Simulation summary

Within r²SCAN, NiDySb2 in P4/nmm, No. 129 is found to have a ΔHf of -0.75 eV atom⁻¹. Within HSE, GeSbTe3 in P-31m, No. 162 is found to have a ΔHf of -0.11 eV atom⁻¹. B2 ScRh in Pm-3m was studied in r²SCAN, where its ΔHf equals -1.07 eV atom⁻¹. Experiment gives it a formation enthalpy of -189 kJ/mol. SnIn22ZnO32 in R3m, No. 160 was studied in r2SCAN+rVV10, where its ΔHf equals -1.71 eV atom⁻¹. Within HSE06+D3, SnSb2Se in R3m, No. 160 is found to have a ΔHf of -0.20 eV atom⁻¹. Zr3Mg2C2O3 in P3m1, No. 156 was studied in r²SCAN, where its ΔHf equals -2.06 eV atom⁻¹. Within r²SCAN, Ga3Rh3Ge4 in Im-3m, No. 229 is found to have a ΔHf of -0.45 eV atom⁻¹. Al8BeZn3O16 in P63mc, No. 186 was studied in r²SCAN, where its ΔHf equals -2.97 eV atom⁻¹. Within r²SCAN, FeTiN2 in R-3m is found to have a ΔHf of -1.00 eV atom⁻¹. Nb8C7 in Fm-3m, No. 225 was studied in r²SCAN, where its ΔHf equals -0.64 eV atom⁻¹. Within r2SCAN+rVV10, BaLi2S2 in I4/mmm, No. 139 is found to have a ΔHf of -1.87 eV atom⁻¹. Within r2SCAN+rVV10, PbSnSe2 in P21/c is found to have a ΔHf of -0.56 eV atom⁻¹. Within r2SCAN+rVV10, Bi2CaO4 in Pbam, No. 55 is found to have a ΔHf of -1.88 eV atom⁻¹. WErB4 in Pbam, No. 55 was studied in r²SCAN, where its ΔHf equals -0.66 eV atom⁻¹. Within r²SCAN, RuRe6W in P-6m2, No. 187 is found to have a ΔHf of 0.05 eV atom⁻¹. Within GGA-PBEsol, Sc3Rh4Al in P4/mmm is found to have a ΔHf of -1.02 eV atom⁻¹.